DFT-r2SCAN predicts that tetragonal ordered CdS0.5Se0.5 [P-4m2] (biaxially strained by -3% in the (001) plane) has a calculated band gap of 1.2 eV. GLLB-SC gives GaTaO4 [Cmc21] (+2% biaxial strain in the (010) plane) a calculated minimum direct energy gap of 4.617 eV. DFT-PBEsol gives trigonal ordered In0.5Ga0.5N [P3m1] an atomic volume of 13 A^3/atom. DFT-PBE gives monoclinic Mn2Rh2SbAs3 [Pm] a mean bond length between the As site and its 6 nearest neighbours of 2.521 Å. DFT-r2SCAN predicts that Ag5CuGe2 [Pmm2] (remark: doubtful: it includes the strain energy of another functional's geometry) has a formation energy from the elements of 0.2 eV atom⁻¹. SevenNet-0 (machine-learned potential) predicts that wurtzite InAs [P63mc] (-1% biaxial strain in the (0001) plane) (remark: without LO-TO splitting) has a top zone-centre optical mode of 192 cm^-1. Measurements on InAs (P63mc) find a highest zone-centre phonon of 217.2 cm⁻¹ (nanostructure, 78 K, Raman scattering). DFT-PBEsol predicts that WMo2Si6 [C222] has an atomic volume of 13 A^3/atom. DFT-PBEsol predicts that trigonal Pt6GeSi2 [P31m] has a formation energy from the elements of -0.6 eV atom⁻¹. DFT-PBEsol gives Sc2ZnSe4 spinel (remark: doubtful: it includes the strain energy of another functional's geometry) a formation energy from the elements of -1.4 eV atom⁻¹. PBE+U gives tetragonal BaHf3O6 [P4/mmm] a calculated band gap of 0.0 eV. DFT-PBE predicts that monoclinic Sc2In3BN6 [Cm] has an atomic volume of 14 A^3/atom. DFT-r2SCAN predicts that InBi [Fm-3m] (remark: without LO-TO splitting) has a top zone-centre optical mode of 89 cm^-1.